Task: estimate the LAK result for Ag₃In₃Sb₂ (Pmm2, orthorhombic) (at a pressure of 4 GPa).
Answer: N(E) within ~0.2 eV of EF 0.402 states/eV per atom

Task: estimate the PET-OMat-S+D3(BJ) (machine-learned potential) result for BiGaO3 (P63/mmc) (at 3 GPa).
Answer: cell volume per atom 13.4 Å3/atom

Task: estimate the PW91 result for PbSnS₂ (P4/mmm, tetragonal) (using the PbSnSe₂ cell parameters).
Answer: shear modulus (VRH average) 25.19 GPa, Hill Young's modulus EH 60.67 GPa, elastic constant C11 66.19 GPa, elastic constant C12 23.70 GPa, elastic constant C13 12.41 GPa and elastic constant C33 78.56 GPa

Task: estimate the TPSS result for Ba₂LaTaO₆ (P4/mmm, tetragonal).
Answer: cell volume per atom 16.8 Å3/atom

Task: estimate the LDA result for PdNi₃Sn₄ (Pm, monoclinic) ((100) biaxial strain, ε = +1%) (remark: doubtful).
Answer: E_strain 1.224 meV/atom

Task: estimate the PBEsol result for rock-salt MgS (Fm-3m) (-0.5% uniaxial strain along [001]).
Answer: lowest zone-center optical phonon frequency (negative if imaginary) 241.0 cm-1, direction-averaged optical dielectric constant 5.479, directionally averaged long-wavelength refractive index 2.341 and birefringence Δn (ne − no) -0.002
In experiments on unstrained MgS (Fm-3m), the refractive index is 2.268 (at 589 nm, 298 K). In experiments on unstrained MgS (rock salt, Fm-3m), the electronic permittivity is 5.1.

Q: What does PBEsol give for ordered Sn₀.₅Ge₀.₅ (P6₃/mmc, hexagonal) (remark: doubtful)?
A: The D(EF) is 0.462 states/eV per atom and the mean carrier speed at the Fermi energy is 10.65 10⁵ m/s.

Task: estimate the PBEsol result for zinc-blende Si₀.₅Ge₀.₅ (F4̄3m, cubic) (sheared by +1.12% between the [110] and [001] axes).
Answer: E_strain 0.587 meV/atom and shear stress 0.783 GPa

Q: What does PBEsol give for half-Heusler TbNiSb (F-43m)?
A: The D_calc is 9.120 g/cm^3, the mean nearest-neighbor separation is 2.718 Å, the a-axis length is 6.276 Å and the average nearest-neighbor distance at the 4-coordinate Tb site is 2.718 Å.
Measurements on it find a = 6.327 Å (diffraction).

Task: estimate the PBE+D3(BJ) result for Sn₅CdO₆ (Pmm2, orthorhombic) ((001) biaxial strain, ε = +1%).
Answer: E_strain 1.161 meV/atom and average in-plane stress (tensile positive) 1.253 GPa

Q: What does SevenNet-l3i5 (machine-learned potential) give for ordered Hf₀.₂₅Zr₀.₇₅Se₂ (Pmm2, orthorhombic) (remark: doubtful: it relaxed to a cell whose proportions differ from the given one's by over 8%)?
A: The E_form is -1.10 eV atom⁻¹.

Q: What does PBEsol give for Ag₂La₂Si₃O₁₀ (I4/mmm, tetragonal)?
A: The E_form is -2.44 eV atom⁻¹.

Task: estimate the EAM (force field) result for ZrGa2-type TiAl₂ (sheared by +1.8% between the [010] and [100] axes).
Answer: E_strain 1.360 meV/atom and shear stress 1.456 GPa

Task: estimate the MACE-MPA-0 (machine-learned potential) result for TiNbRu₂ (Fm3̄m, cubic).
Answer: longitudinal acoustic velocity (polycrystalline average) 5.340 km/s, S-wave velocity of the polycrystalline material 2.267 km/s and θD from elastic constants 307.5 K

Q: What does SCAN give for RuFe (Pm3̄m, cubic)?
A: The computed energy gap is 0.00 eV.

Q: What does LDA give for Cs₂Pb₂H₃Br₃ (Pmm2, orthorhombic) (remark: doubtful: it includes the strain energy of another functional's geometry)?
A: The E_form is -0.74 eV atom⁻¹.

Task: estimate the r²SCAN result for ordered Mg₀.₂Zn₀.₈S (R3m, rhombohedral) (ε_[112̄0] = -3.6%, uniaxial).
Answer: a-axis length 3.850 Å, c-axis lattice parameter 47.54 Å, D_calc 3.740 g/cm^3, mean nearest-neighbor separation 2.333 Å, shortest Zn–neighbor distance in the first coordination shell 2.325 Å and maximum first-shell Zn–neighbour separation r_max 2.346 Å

Q: What does r²SCAN give for VNbCN (R3m) (-0.8% biaxial strain in the (0001) plane)?
A: The N(E) within ~0.2 eV of EF is 0.407 states/eV per atom, the mean carrier speed at the Fermi energy is 4.783 10⁵ m/s, the E_strain is 2.512 meV/atom and the average in-plane stress (tensile positive) is -4.955 GPa.

Task: estimate the PW91 result for Pd (Fm-3m) (-1% biaxial strain in the (001) plane).
Answer: N(E) within ~0.2 eV of EF 2.193 states/eV per atom, mean carrier speed at the Fermi energy 2.751 10⁵ m/s, E_strain 1.131 meV/atom and average in-plane stress (tensile positive) -1.237 GPa

Q: What does r²SCAN give for Hf₂ZrC₃ (I4/mmm, tetragonal)?
A: The N(E) within ~0.2 eV of EF is 0.118 states/eV per atom.

Task: estimate the PET-MAD-S 1.6 (machine-learned potential) result for ZrO₂ (P4₂/nmc, tetragonal).
Answer: cell volume per atom 11.3 Å3/atom
When it is measured, the volume is 11.16 Å³/atom (diffraction).

Task: estimate the PET-OMat-S (machine-learned potential) result for FeCo6Ni (Pm).
Answer: cell volume per atom 11.0 Å3/atom

Task: estimate the r²SCAN result for ZrMo₂N₃ (P6₃22, hexagonal) ((112̄0) biaxial strain, ε = +2.4%).
Answer: N(E) within ~0.4 eV of EF 0.381 states/eV per atom

Task: estimate the PBE result for TaNb₂C₃ (Immm, orthorhombic) ((100) biaxial strain, ε = -2.4%).
Answer: cell volume per atom 10.9 Å3/atom

Task: estimate the PBEsol result for ordered Hf₀.₂₅Zr₀.₅Ti₀.₂₅O₂ (C222, orthorhombic) (ε_[100] = -2%, uniaxial) (remark: doubtful).
Answer: directionally averaged hole effective mass (harmonic mean) 3.055 m₀

Q: What does MACE-MPA-0 (machine-learned potential) give for InAlO₃ (R3c, rhombohedral)?
A: The shear modulus (VRH average) is 91.25 GPa, the Hill Young's modulus EH is 231.6 GPa, the elastic constant C11 is 344.3 GPa, the elastic constant C12 is 148.2 GPa, the elastic constant C13 is 84.70 GPa and the elastic constant C33 is 231.5 GPa.

Q: What does PBE+U give for ordered PbHf₀.₅Ti₀.₅O₃ (Fm3̄m, cubic)?
A: The directionally averaged hole effective mass (harmonic mean) is 0.480 m₀.

Task: estimate the PBE result for GeBi3SbSe7 (P3m1).
Answer: computed lowest direct bandgap 0.213 eV

Task: estimate the rSCAN result for ordered Ba₀.₅Sr₀.₅TiO₃ (P4mm, tetragonal).
Answer: cell volume per atom 12.4 Å3/atom

Q: What does PBE give for YSc2In2N5 (Immm) (+0.8% biaxial strain in the (001) plane)?
A: The maximum first-shell N–neighbour separation r_max is 2.411 Å and the ε⊥ (normal to the (001) plane) is -0.420 %.

Q: What does PBE give for zinc-blende GaSb (F-43m)?
A: The cell volume per atom is 30.4 Å3/atom.

Task: estimate the HSE06@PBE result for ordered InTe₀.₂₅Se₀.₂₅S₀.₅ (P3m1, trigonal) (P3m1-ordered, unlike-pair fraction 0%).
Answer: computed energy gap 0.72 eV